Computed values

Crystal  Space group  expt.  Functional  Remark  Result
ordered BaHf₀.₅Ti₀.₅O₃  P4mm, tetragonal  -  r²SCAN  -  net magnetic moment μ 0.00 μ_B/atom
Fe₅Co₆Si  Immm, orthorhombic  -  PBEsol+DMFT at 600 K with a fixed double counting  -  magnetic-ion PDOS normalized to the total DOS at the poorer DMFT gap edge (0 when the gap is absent or determined by a wide band) 0.00 %
LiHC2O2  P21/c  -  diffusion Monte Carlo on cohesion (with LDA's fixed nodes)  -  E_coh (DMC) 5.25 eV/atom
SrCu₂O₂  I4₁/amd, tetragonal  band gap 3.3 eV  HSE  -  computed band gap 3.19 eV
HoFe₂Al  R3̄m, rhombohedral  -  r²SCAN  4f moments left out  largest local moment 2.44 Bohr magnetons; magnetization 0.00 T; abs((N_↑ − N_↓)/(N_↑ + N_↓)) at EF 0.00 %; ferromagnetic stabilization energy relative to the lowest competing magnetic order -32 meV per magnetic atom
NaBaAs (101̄1) surface  P6̄2m, hexagonal  -  r²SCAN  -  surface energy γ 0.57 J/m^2
half-Heusler ZrPdGe  -  -  HSE  -  E_f -0.94 eV/atom
CdZn4S5  Imm2  CdZn4S5 (alloy, F-43m): band gap 3.25 eV (film, 190 nm, optical absorption)  HSE  -  computed lowest direct bandgap 2.95 eV; computed fundamental gap including spin–orbit effects 2.94 eV
Ca₂P₂S₆  P2₁/c, monoclinic  -  r²SCAN+rVV10  -  volumetric mass density 2.56 g cm⁻³; formation energy ΔEcp relative to the most competing phases -139 meV/atom; E_coh 4.26 eV/atom
Pt₃Ge (301) surface  I4/mcm, tetragonal  -  r²SCAN  -  surface energy γ 1.48 J/m^2
NbRuSi  Ima2  -  r²SCAN  -  bulk modulus K 243 GPa
Sr₂BeN₂  I4/mmm, tetragonal  -  AFQMC on cohesion (with the RPA's size correction)  -  cohesive energy from auxiliary-field quantum Monte Carlo 4.24 eV/atom; ratio of the correlation contribution to the total cohesive energy 43 %